Crystal, Symmetry, Case, experiment, Functional, Remark, Result
V2PtNiSi2, No. 160, -, -, PET-OMat-S (machine-learned potential), -, elastic constant C44 52.49 GPa; Poisson's ratio (Hill average) 0.340; longitudinal speed of sound in a polycrystal 5.548 km/s; transverse speed of sound in a polycrystal 2.732 km/s; elastic Debye temperature 370.0 K
silver indium telluride, No. 160, -, "AgInTe2 (I-42d): Debye temperature = 155.9 K (extrapolated to 0 K); AgInTe2 (diamond-like, I-42d): longitudinal speed of sound = 3.159 km/s (ceramic, ultrasonic resonance interference), transverse speed of sound = 1.516 km/s (ceramic, ultrasonic resonance interference)", MACE-MPA-0 (machine-learned potential), -, elastic constant C44 4.63 GPa; Poisson's ratio (Hill average) 0.402; longitudinal speed of sound in a polycrystal 2.791 km/s; transverse speed of sound in a polycrystal 1.130 km/s; elastic Debye temperature 116.2 K
2H-gallium antimonide, -, -, "GaSb (F-43m): longitudinal speed of sound = 4.3 km/s, transverse speed of sound = 2.52 km/s, Debye temperature = 266 K; GaSb (sphalerite, F-43m): Poisson's ratio = 0.3, Knoop hardness = 4.48 GPa (varies by 0.27 GPa with indenter orientation)", DFT (PBE), doubtful, elastic constant C44 23.31 GPa; Poisson's ratio (Hill average) 0.244; Vickers hardness (empirical estimate) 4.287 GPa; longitudinal speed of sound in a polycrystal 3.973 km/s; transverse speed of sound in a polycrystal 2.311 km/s; elastic Debye temperature 245.9 K
WZ gallium(III) arsenide, -, -, "GaAs (F-43m): Poisson's ratio = 0.24, Knoop hardness = 7.35 GPa (Knoop microindentation), longitudinal speed of sound = 5.24 km/s, transverse speed of sound = 3.35 km/s (single crystal, 300 K, piezoelectrically active shear mode), Debye temperature = 344 K (0 K)", PET-OMAD-S (machine-learned potential), -, elastic constant C44 30.45 GPa; Poisson's ratio (Hill average) 0.262; Vickers hardness (empirical estimate) 5.545 GPa; longitudinal speed of sound in a polycrystal 4.643 km/s; transverse speed of sound in a polycrystal 2.636 km/s; elastic Debye temperature 308.0 K
Cd2SeTe, No. 160, on the lattice of Hg2SeTe, -, DFT (PBEsol), -, elastic constant C44 12.80 GPa; Poisson's ratio (Hill average) 0.341; longitudinal speed of sound in a polycrystal 3.308 km/s; transverse speed of sound in a polycrystal 1.625 km/s; elastic Debye temperature 171.6 K
TlGa3AlAs5, No. 160, -, -, GFN1-xTB (tight binding), -, elastic constant C44 19.09 GPa; Poisson's ratio (Hill average) 0.303; longitudinal speed of sound in a polycrystal 3.874 km/s; transverse speed of sound in a polycrystal 2.061 km/s; elastic Debye temperature 233.2 K
chromium(III) telluride, No. 148, -, -, PET-OMat-S (machine-learned potential), -, elastic constant C44 31.68 GPa; Poisson's ratio (Hill average) 0.188; longitudinal speed of sound in a polycrystal 3.282 km/s; transverse speed of sound in a polycrystal 2.034 km/s; elastic Debye temperature 227.3 K
PdCoSi4, P4/mmm, -, -, SevenNet-l3i5 (machine-learned potential), doubtful: it relaxed to a cell whose proportions differ from the given one's by over 8%, elastic constant C44 30.50 GPa
GaAlSb2, No. 156, -, "Al0.5Ga0.5Sb (alloy, F-43m): Knoop hardness = 335 kgf/mm² (polycrystal)", DFT (PBE), -, elastic constant C44 21.12 GPa; Poisson's ratio (Hill average) 0.256; Vickers hardness (empirical estimate) 4.080 GPa; longitudinal speed of sound in a polycrystal 4.189 km/s; transverse speed of sound in a polycrystal 2.401 km/s; elastic Debye temperature 255.2 K
face-centered cubic platinum, -, -, "C44 = 76.5 GPa (fcc), Poisson's ratio = 0.38 (fcc, commercial purity), longitudinal speed of sound = 4080 m/s (fcc, 293 K), transverse speed of sound = 1730 m/s, or 1.73 km/s (293 K), Debye temperature = 230 K (approximate value)", DFT (PBEsol), -, elastic constant C44 81.07 GPa; Poisson's ratio (Hill average) 0.391; longitudinal speed of sound in a polycrystal 4.214 km/s; transverse speed of sound in a polycrystal 1.782 km/s; elastic Debye temperature 243.4 K
AuAgSc2, Fm-3m, -, -, DFT (PBEsol), -, elastic constant C44 52.88 GPa; Poisson's ratio (Hill average) 0.340; longitudinal speed of sound in a polycrystal 4.250 km/s; transverse speed of sound in a polycrystal 2.094 km/s; elastic Debye temperature 261.9 K
tungsten, No. 229, -, "C44 = 160.83 GPa (cubic, single crystal, 297 K), Poisson's ratio = 0.28 (wire), longitudinal speed of sound = 5.41 km/s (bulk (plate) velocity, drawn), transverse speed of sound = 2.89 km/s (polycrystal, 295 K), Debye temperature = 384 K (from elastic constants, T to 0 K)", DFT (PBE), -, elastic constant C44 145.5 GPa; Poisson's ratio (Hill average) 0.289; longitudinal speed of sound in a polycrystal 5.161 km/s; transverse speed of sound in a polycrystal 2.812 km/s; elastic Debye temperature 369.7 K
rubidium hexafluorophosphate, No. 148, -, -, SevenNet-l3i5 (machine-learned potential), -, elastic constant C44 3.85 GPa; Poisson's ratio (Hill average) 0.337; longitudinal speed of sound in a polycrystal 2.590 km/s; transverse speed of sound in a polycrystal 1.284 km/s; elastic Debye temperature 172.2 K
Na5SrCaP3, I-4m2, -, -, PET-OMat-S+D3(BJ) (machine-learned potential), -, elastic constant C44 20.37 GPa; Poisson's ratio (Hill average) 0.225; longitudinal speed of sound in a polycrystal 4.931 km/s; transverse speed of sound in a polycrystal 2.937 km/s; elastic Debye temperature 333.4 K
In4Sb3Bi, P-4m2, -, -, DFT (PBE), doubtful, elastic constant C44 13.75 GPa; Poisson's ratio (Hill average) 0.334; longitudinal speed of sound in a polycrystal 3.017 km/s; transverse speed of sound in a polycrystal 1.505 km/s; elastic Debye temperature 150.2 K
MoFeCdAl9, P-6m2, -, -, PET-OMat-S (machine-learned potential), -, elastic constant C44 16.03 GPa; Poisson's ratio (Hill average) 0.366; longitudinal speed of sound in a polycrystal 4.404 km/s; transverse speed of sound in a polycrystal 2.023 km/s; elastic Debye temperature 264.7 K
Hf4GaAlC2, No. 187, -, -, SevenNet-0 (machine-learned potential), -, elastic constant C44 52.43 GPa
L12 CdPt3, -, -, -, r²SCAN+rVV10, -, elastic constant C44 81.88 GPa; Poisson's ratio (Hill average) 0.374; longitudinal speed of sound in a polycrystal 4.085 km/s; transverse speed of sound in a polycrystal 1.833 km/s; elastic Debye temperature 244.3 K
Lu2InGaO6, No. 164, -, -, MACE-MPA-0+D3(BJ) (machine-learned potential), -, elastic constant C44 53.10 GPa; Poisson's ratio (Hill average) 0.426
Ru2CoNi2Si10, No. 160, -, -, MACE-MPA-0 (machine-learned potential), -, elastic constant C44 32.92 GPa; Poisson's ratio (Hill average) 0.426; longitudinal speed of sound in a polycrystal 6.115 km/s; transverse speed of sound in a polycrystal 2.197 km/s; elastic Debye temperature 308.2 K
GaAl2Sb2As, No. 156, -, -, PET-OMat-S (machine-learned potential), -, elastic constant C44 28.03 GPa; Poisson's ratio (Hill average) 0.248; Vickers hardness (empirical estimate) 4.730 GPa; longitudinal speed of sound in a polycrystal 4.611 km/s; transverse speed of sound in a polycrystal 2.670 km/s; elastic Debye temperature 291.1 K
InGaSb2, P3m1, -, -, PET-OMAD-S (machine-learned potential), -, elastic constant C44 18.65 GPa
Y2Tl5In, No. 139, -, -, MACE-MPA-0 (machine-learned potential), -, elastic constant C44 29.46 GPa; Poisson's ratio (Hill average) 0.300; longitudinal speed of sound in a polycrystal 2.820 km/s; transverse speed of sound in a polycrystal 1.508 km/s; elastic Debye temperature 167.2 K
HfTi3NbN5, No. 107, -, -, PET-OMat-S (machine-learned potential), -, elastic constant C44 108.9 GPa; Poisson's ratio (Hill average) 0.280; longitudinal speed of sound in a polycrystal 7.685 km/s; transverse speed of sound in a polycrystal 4.247 km/s; elastic Debye temperature 644.9 K
purple plague (AuAl2), No. 225, -, "Debye temperature = 192 K (from 197Au recoil-free fraction, Mössbauer recoil-free fraction)", DFT (r2SCAN), -, elastic constant C44 57.78 GPa; Poisson's ratio (Hill average) 0.331; longitudinal speed of sound in a polycrystal 4.839 km/s; transverse speed of sound in a polycrystal 2.432 km/s; elastic Debye temperature 309.6 K
HfPtSi, No. 216, -, -, DFT (PBE), -, elastic constant C44 80.02 GPa
YScGa2N4, No. 166, -, -, PET-MAD-S 1.6 (machine-learned potential), -, elastic constant C44 102.8 GPa
fluorite-type cobalt disilicide, -, -, "C44 = 84 GPa (single crystal, 298 K, ultrasonic)", DFT (PBEsol), -, elastic constant C44 91.52 GPa
Mg4SnN4, No. 215, -, -, DFT (PBE), -, elastic constant C44 75.44 GPa; Poisson's ratio (Hill average) 0.214; longitudinal speed of sound in a polycrystal 7.537 km/s; transverse speed of sound in a polycrystal 4.547 km/s; elastic Debye temperature 629.8 K
YLuAl2O6, No. 164, -, -, MACE-MPA-0 (machine-learned potential), -, elastic constant C44 138.6 GPa
Be2BiI, No. 156, -, -, PET-OMat-S+D3(BJ) (machine-learned potential), -, elastic constant C44 13.84 GPa; Poisson's ratio (Hill average) 0.254
In4PSb3, P-4m2, on the lattice of In4AsSb3, -, DFT (PBEsol), -, elastic constant C44 28.39 GPa; Poisson's ratio (Hill average) 0.274; longitudinal speed of sound in a polycrystal 3.631 km/s; transverse speed of sound in a polycrystal 2.026 km/s; elastic Debye temperature 209.4 K